DFT results

According to PET-MAD-S 1.6 (machine-learned potential), Ge5SiN8 [F-43m] has a G_Hill of 185.7 GPa, a VRH-averaged elastic modulus E of 448.4 GPa, an elastic stiffness constant C11 of 418.3 GPa, an elastic stiffness constant C12 of 174.0 GPa and an elastic stiffness constant C44 of 245.8 GPa. At the PBEsol level, an isolated sheet of zinc aluminate shows a mean NN distance of 1.813 angstrom, a vertical distance between the top and bottom atoms of 6.956 angstrom, a cell length a of 3.048 angstrom and a mean first-shell distance at the O site of 1.889 angstrom. According to PBEsol, ordered Ta₀.₅Nb₀.₅SbO₅ [Pm, no. 6] has a calculated minimum vertical band gap of 2.045 eV. At the revPBE level, Sn₂InAg₉ [P-6m2, no. 187] shows a density of electronic states g(E) within roughly 0.4 eV on either side of the Fermi level of 0.318 states/eV per atom. At the AM05 level, B1 lead sulphide (at p = 2 GPa) shows a volume of 25.6 Å³ per atom. Experimentally, PbS (Fm-3m) at ambient pressure has a volume of 25.98 Å³/atom (200 K, diffraction). At the PBEsol level, 4H-zinc(II) sulfide [P6₃mc, no. 186] (initial structure: P63mc, variant 2) shows a crystallographic density D_x of 4.220 g/cm3, a mean NN distance of 2.317 angstrom, a cell length a of 3.781 angstrom, a c of 12.38 angstrom and a min. NN distance for Zn of 2.316 angstrom. Measurements on it find a = 3.82, c = 12.48 Å (4H). Measurements on ZnS (wurtzite, P63mc) find a density of 4.102 g/cm³. According to vdW-DF-C09, LaAg₂Mg [Fm-3m, no. 225] has a calculated band gap of 0.00 eV. At the rev-vdW-DF2 level, Sc₂Ge₂Te₅ [P-3m1, no. 164] (+3% axial strain along [1-100] at fixed cross-section) shows a calculated minimum vertical band gap of 0.691 eV.